Ta3Si2 [P4/mbm] by r²SCAN → formation enthalpy -0.6 eV/atom
La₃Al₅O₁₂ garnet by HSE → formation enthalpy -3.3 eV/atom
CaPdAl [Pbcm] by r²SCAN → formation enthalpy -0.8 eV/atom
tetragonal copper chromite [#141] by r²SCAN+rVV10 → formation enthalpy -2.0 eV/atom [observed: formation enthalpy = -1.9151 eV/atom (298 K)]
Mg2CuZn [Fm-3m] by r²SCAN → formation enthalpy -0.1 eV/atom
Fe1 Ir4 [#87] by r²SCAN+rVV10 → formation enthalpy -0.1 eV/atom
B2 LaZn by r²SCAN → formation enthalpy -0.3 eV/atom [observed: formation enthalpy = -59.99 kJ/mol (powder, 298 K, solution calorimetry in liquid tin)]
Nb3W5 [R3m] by r²SCAN → formation enthalpy -0.1 eV/atom
B4 V1 W2 [#71] by r²SCAN → formation enthalpy -0.5 eV/atom
Cd1 Se4 Zn3 [#121] by r²SCAN → formation enthalpy -0.8 eV/atom
Ge1 O16 Sn7 [#71] by r²SCAN → formation enthalpy -1.8 eV/atom
Mg1 Na6 O4 [#186] by r²SCAN → formation enthalpy -1.6 eV/atom
Bi1 Ga1 O3 [#54] by r²SCAN → formation enthalpy -1.7 eV/atom
Fe1 Si1 Tc2 [#31] by r²SCAN → formation enthalpy -0.2 eV/atom
F1 Mo12 N8 [#8], ISPIN = 1 by r²SCAN → formation enthalpy -0.4 eV/atom
Sr4Ni3O9 [P321] by r²SCAN → formation enthalpy -2.1 eV/atom